First-principles data

* Co2Ni2GePb (P4mm): LDA calculated energy gap 0.0 eV
* Sn2Ge3S2Te3 (Cm), +0.5% uniaxial strain along [100]: r²SCAN lowest q = 0 optical phonon frequency ν_opt (minus sign if imaginary) 34.86 1/cm
* CdInSbS (R3m): mBJ calculated energy gap 0.6 eV
* CdMgSSe (P-4m2): HSE calculated minimum direct band gap 2.717 eV
* As2Sb2S3Te3 (R-3m): r2SCAN+D3(BJ) formation enthalpy 0.0 eV per atom
* Sc3Te (Cmcm): PET-OMAD-S (machine-learned potential) volume per atom 23 Å³ per atom
* Ta2SiC (P63/mmc): GGA-PBEsol (remark: without LO-TO splitting) highest optical phonon frequency at Γ 648 1/cm
* La6LuScO2 (Fm-3m): HSE calculated energy gap 0.0 eV
* CsKNaSb (P-3m1): GGA-PBEsol lowest q = 0 optical phonon frequency ν_opt (minus sign if imaginary) 35.94 1/cm
* Mn2GeSe4 (I-42m): GGA-PBEsol bulk modulus B_0 28 GPa
* Pb8Si7C (R3m): optB88-vdW (remark: doubtful: it includes the strain energy of another functional's geometry) formation enthalpy 0.6 eV per atom
* MgCd2Hg2Se5 (I-4m2): HSE volume per atom 29 Å³ per atom
* TiNbRu6 (P4/mmm): PET-MAD-S 1.6 (machine-learned potential) bulk modulus B_0 233 GPa
* MnFe2Pt3 (P4/mmm): PBEsol+SOC (remark: not the ground state) net magnetization 1.8 μB/atom
* IrCo4 (I4/m): GGA-PBEsol net magnetization 1.0 μB/atom
* Pd3Ag (I4/mmm): optB86b-vdW volume per atom 15 Å³ per atom
* Co2Ge2Si (P-3m1): r²SCAN formation enthalpy -0.1 eV per atom
* Cu2IrZn (P4/mmm): RPA@r2SCAN formation enthalpy -0.1 eV per atom
* NbPt (Amm2), uniaxially strained by -0.5% along [001]: r²SCAN density of states N(E) averaged over approximately E_F ± 0.2 eV 0.870 states/eV per atom
* LaInF6 (Fm-3m), -1% (001) biaxial strain: DSH+SOC calculated minimum direct band gap 12.88 eV
* La2Mn2O3Se2 (I4/mmm): M06-2X calculated minimum direct band gap 6.108 eV, maximum local spin moment 4.563 μB; vs experimental value: ordered moment 4.147 μB (for Mn, 6 K, neutron powder diffraction)
* Sr4GeTeI2 (P2/m), uniaxially strained by -3% along [100]: r²SCAN a 8.055 Å, lattice constant b 4.778 Å, c 8.423 Å, mass density 4.355 g/cm³, mean nearest-neighbour distance 3.213 Å, shortest I–neighbor distance in the first coordination shell 3.470 Å
* La3YSc4Sb4 (I4mm), strained +3.6% in shear between [001] and [100]: HSE calculated energy gap 0.0 eV
* FeTaCSe2 (P3m1): BEEF-vdW bulk modulus B_0 34 GPa